Mn6GaSn2Si3 in Cmmm, at 8 GPa
functional: DFT (PBEsol)
lattice constant a: 3.984 Å
lattice constant b: 11.92 Å
lattice constant c: 6.122 Å
density: 8.235 g/cm³
mean distance to the nearest neighbour: 2.424 Å
shortest distance from Mn to its first shell of neighbours: 2.353 Å

Pb3 S2 Se2 Sn1 in Cmmm
functional: DFT (r2SCAN)
lattice constant a: 8.541 Å
lattice constant b: 12.10 Å
lattice constant c: 4.270 Å
density: 7.245 g/cm³
mean distance to the nearest neighbour: 3.004 Å
shortest distance from Pb to its first shell of neighbours: 3.020 Å

Ag2 Ge1 Hg1 Se3 Te1 in Cm
functional: DFT (r2SCAN)
lattice constant a: 8.616 Å
lattice constant b: 8.451 Å
lattice constant c: 7.423 Å
density: 6.362 g/cm³
mean distance to the nearest neighbour: 2.519 Å
β of the conventional cell: 124.5 °

Al1 B3 N4 in P-4m2, biaxially strained by +3.6% in the (001) plane
functional: DFT (r2SCAN)
lattice constant a: 2.767 Å
lattice constant c: 7.618 Å
density: 3.287 g/cm³
mean distance to the nearest neighbour: 1.657 Å
shortest distance from Al to its first shell of neighbours: 1.829 Å
longest distance from Al to its first shell of neighbours: 1.829 Å

Cu5 Si1 in P-62m
functional: DFT (PBEsol)
lattice constant a: 4.384 Å
lattice constant c: 4.117 Å
density: 8.379 g/cm³
mean distance to the nearest neighbour: 2.506 Å
experiment: Cu5 Si1 (cubic, P4332): density = 7.9 g/cm³

Pt3 S2 Se3 Te1 in Cm, -1% [010] uniaxial strain
functional: r2SCAN+D3(BJ)
lattice constant a: 12.43 Å
lattice constant b: 3.683 Å
lattice constant c: 8.391 Å
density: 8.862 g/cm³
mean distance to the nearest neighbour: 2.470 Å
shortest distance from S to its first shell of neighbours: 2.389 Å

Ba1 H1 Li1 O1 in P4/nmm
functional: DFT (r2SCAN)
lattice constant a: 3.901 Å
lattice constant c: 7.676 Å
density: 4.586 g/cm³
mean distance to the nearest neighbour: 2.112 Å

La6Cu2SiGeSe14 in P3
functional: DFT (r2SCAN)
lattice constant a: 10.78 Å
lattice constant c: 6.164 Å
density: 5.803 g/cm³
mean distance to the nearest neighbour: 2.503 Å
shortest distance from Ge to its first shell of neighbours: 2.324 Å
longest distance from Ge to its first shell of neighbours: 2.372 Å

Nb1 S1 Se3 W1 in P3m1, P = 4 GPa
functional: r2SCAN+D3(BJ)
lattice constant a: 3.296 Å
lattice constant c: 12.26 Å
density: 7.855 g/cm³
mean distance to the nearest neighbour: 2.505 Å
shortest distance from S to its first shell of neighbours: 2.417 Å
longest distance from S to its first shell of neighbours: 2.417 Å

Ga1 S1 in R-3m
functional: r2SCAN+rVV10
lattice constant a: 3.589 Å
lattice constant c: 23.23 Å
density: 3.915 g/cm³
mean distance to the nearest neighbour: 2.331 Å
experiment: a = 3.605, c = 23.45 Å (3-layer polytype, powder X-ray diffraction); Ga1 S1 (P63/mmc): density = 3.86 g/cm³ (298 K)

Al3 Co1 Mn2 in P4/mmm
functional: DFT (r2SCAN)
lattice constant a: 2.778 Å
lattice constant c: 9.904 Å
density: 5.426 g/cm³
mean distance to the nearest neighbour: 2.533 Å

Co2 Ni1 Ru1 Si8 in P4/mmm
functional: DFT (r2SCAN)
lattice constant a: 5.346 Å
lattice constant c: 5.545 Å
density: 5.264 g/cm³
mean distance to the nearest neighbour: 2.317 Å
shortest distance from Ni to its first shell of neighbours: 2.365 Å
longest distance from Ni to its first shell of neighbours: 2.365 Å